## CuGa2PS6 (Cc)
DFT-LDA results
mean atomic volume: 19.4 Å³/atom

## Ca2HO2Zr (P4/nmm, #129)
r2SCAN+rVV10 results
computed band gap: 0.00 eV

## Ge:Ga (N_Ga = 10^20.2 cm⁻³, T_growth = 650 °C)
HSE (25% exact exchange in Si, 33% in Ge) defect energies with mass action results
remark: in holes, at the solubility limit
log10 doping limit (cm⁻³): 20.51

## Ag3LaO6 (C2/m, #12)
r2SCAN+rVV10 results
mean atomic volume: 14.3 Å³/atom

## AlH5Na2 (C2/c, #15), element: H, temperature: 600, vacancies: 2
PET-MAD corrected by r2SCAN, by classical dynamics results
remark: an upper limit
log₁₀ of the hydrogen self-diffusion coefficient (or its upper limit) from molecular dynamics with a DFT-corrected interatomic potential at 600 K with 2% of H sites vacant: -6.58 cm²/s
logarithm of the hydrogen ion conductivity (or its upper limit) at 600 K with 2% vacancies on the hydrogen sublattice: -1.38 log₁₀ of S/cm

## BiLuO4 (P2/m, #10)
r2SCAN+rVV10 results
total magnetic moment per atom: 0.00 Bohr magnetons per atom

## Au5CdTi (Cm, #8)
r2SCAN meta-GGA results
total magnetic moment per atom: 0.00 Bohr magnetons per atom

## Cu2Sb-type Mn2Sb
r2SCAN meta-GGA results
enthalpy of formation: -0.17 eV/atom
observed: formation enthalpy -27.6 kJ/mol (powder, 298 K, high-temperature direct synthesis calorimetry)

## wurtzite AsB (P6_3mc, #186)
HSE06 hybrid DFT results
computed band gap: 1.78 eV
observed: AsB (zincblende, F-43m): band gap 1.83 eV (single crystal, UV-Vis transmission)

## ThRhSbN (P4/nmm)
r2SCAN meta-GGA results
ρ_calc: 9.85 g/cm³
formation energy ΔEcp relative to the most competing phases: -54 meV per atom
atomization energy per atom: 5.95 eV/atom
DOS at the Fermi level: 0.51 per eV per atom

## Ga31In5N36 doped with calcium
VASP (HSE06 on PBE+U geometries) results
energy of the defect level above the VB edge: 0.6945 eV
log10 of the capture coefficient for holes: -5.71 cm³/s
peak temperature in deep level transient spectroscopy: 300 K
energy of the luminescence band: 1.54 eV

## CsLiLu2O4 (P63mc)
r2SCAN meta-GGA results
mean atomic volume: 15.1 Å³/atom